wurtzite zinc telluride (space group P6<sub>3</sub>mc, #186) by DFT (PBEsol) → computed band gap E<sub>g</sub> 1.0 eV; vs observed: ZnTe (P63mc): band gap 2.3 eV (nanostructure, micro-photoluminescence of single nanowires at room temperature)
Ge<sub>4</sub>SnSiN<sub>8</sub> (space group Pm, #6) by DFT (PBE) → computed band gap E<sub>g</sub> 1.6 eV